Formula & Symmetry & System & Functional & Volume [Å³ per atom] & expt. \\
\hline
GaLi2Rh & F-43m & under biaxial strain of +2.4% in the (001) plane & N12 & 13.2 & unstrained GaLi2Rh (F-43m): volume 13.72 Å³/atom (diffraction) \\